First-principles data

[PET-OMAD-S (machine-learned potential)] trigonal ordered Ga0.75Al0.25As0.75Sb0.25 in P3m1, No. 156, Si dopant on a Ga site (SiGa) (site 3 of 3), 1 in 12: substitution energy = 0.89 eV
[PET-OMAD-S (machine-learned potential)] beta-AgMgSb, neutral vacancy on the Ag sublattice (VAg), 24-atom cell, from the pure elements: defect formation energy = 0.34 eV
[MACE-MPA-0 (machine-learned potential)] zirconium pentatelluride, neutral vacancy on the Te sublattice (VTe) (next to 4 Te and 2 Zr) in a sheet, 36-atom cell, Zr-rich: defect formation energy = 0.60 eV
[GGA-PBEsol] cubic nickel in Fm-3m, No. 225: volume = 10.4 Å³ per atom [measured: volume 10.94 Å³/atom (293 K, diffraction)]
[GGA-PBEsol] Ni3Fe, (111) film, about 8 Å thick: lattice constant a = 4.932 Å, mean distance to the nearest neighbour = 2.417 Å, height between the outermost atoms = 5.981 Å
[r2SCAN+rVV10] monoclinic lanthanum tantalate(010) in P2/c, No. 13, 17.0 Å film: electron affinity = 2.67 eV
[GGA-PBE] marcasite-type ruthenium diarsenide(100), 5.5 Å film: mean distance to the nearest neighbour = 2.376 Å, distance between the film's outermost nuclei = 4.584 Å, shortest distance between two atoms = 2.360 Å
[GGA-PBE] orthorhombic barium titanium oxide: calculated widest gap near the Fermi level = 2.342 eV, calculated gap between filled and empty levels = 2.342 eV [measured: BaTiO3 (P4mm): band gap 3.3 eV (n-type)]